Compound & Symmetry & System & lab value & Functional & Remark & Conduction band minimum below the vacuum level [eV] \\
\hline
CsLuS$_{2}$ & P6$_{3}$/mmc & (11-20) facet, 7.9 Å film & - & PBEsol & - & 1.72 \\
H-LaBO3 & P21/m & (010) surface, 10.3 Å film & - & PBE & - & 2.60 \\
rock-salt CaSe & Fm-3m & (110) surface, 8.3 Å film & CaSe (Fm-3m): electron affinity = 2.32 eV (temperature dependence of conductivity and thermionic emission) & PBEsol & - & 2.52 \\
GaAlS$_{3}$ & C2/m & (001) facet, 20.3 Å film & - & r2SCAN & - & 4.93 \\
In$_{3}$GaS$_{4}$ & - & 2D form & - & PBE & doubtful & 4.55 \\
GaS (gallium monosulfide) & - & 2D form & - & HSEsol & - & 3.57 \\
Sn2SeSO8 & - & sheet & - & PBEsol & doubtful & 4.29 \\
beta-NaFeO2-type lithium selenoindate & - & (010) facet, 12.8 Å film & - & PBE & - & 4.25 \\
Cr2F3Cl3 & - & Co substituting for Cr in a sheet, 12.5% Co & - & PBE+U & doubtful & 6.69 \\
beta-gallium sesquioxide & C2/m & (100) facet, 11.9 Å film & electron affinity = 4 eV (single crystal, (100) face, photoemission spectroscopy) & HSE06@PBE & - & 4.44 \\
SnSSe & P2$_{1}$/m & 2D form, 2 layers & - & PBE+D3(BJ) & - & 5.25 \\
PtS$_{2}$ (platinum disulphide) & P-3m1 & 2D form, 1 layer & - & PBE+D3(BJ) & - & 4.52 \\
ilmenite-type lithium metatantalate & R-3 & (0001) facet, 4.8 Å film & - & PBE & - & 2.09 \\
CaAl$_{2}$Si$_{2}$ & - & (11-20) thin film, about 8 Å thick & - & PBEsol & - & 3.37 \\
wurtzite gallium(III) antimonide & - & (10-10) facet, 3.8 Å film & GaSb (zincblende, F-43m): electron affinity = 4.03 eV (298 K) & PBE & - & 3.80 \\
WMoS$_{4}$ & - & 2D form & - & LDA & - & 4.26 \\
InCl (indium monochloride) & Cmcm & (001) facet, 6.7 Å film & - & rSCAN & - & 3.17 \\
Zr$_{2}$SnPtS$_{8}$ & C2/m & 2D form, 2 layers & - & r2SCAN+D3(BJ) & - & 5.38 \\
rhombohedral lanthanum oxide fluoride & - & (0001) facet, 13.4 Å film & - & r2SCAN+rVV10 & - & 1.39 \\
rhombohedral Sb2Se3 & R-3m & sheet, 1 layer & Sb2Se3 (Pnma): electron affinity = 4.15 eV & r2SCAN+D4 & - & 4.74 \\
Cd3SSeTe & Imm2 & (010) surface, 8.9 Å film & - & HSE06@PBE & - & 4.10 \\
LiAlS$_{2}$ (lithium aluminum disulfide) & R3m & (11-20) facet, 11.3 Å film & - & PBEsol & - & 3.79 \\
rutile SnO2 & P42/mnm & (001) surface, 4.9 Å film & SnO2 (P42/mnm): electron affinity = 4.45 eV & optB86b-vdW & - & 5.99 \\
ScAl3N4 & P3m1 & (11-20) surface, 8.0 Å film & - & vdW-DF-cx & - & 2.32 \\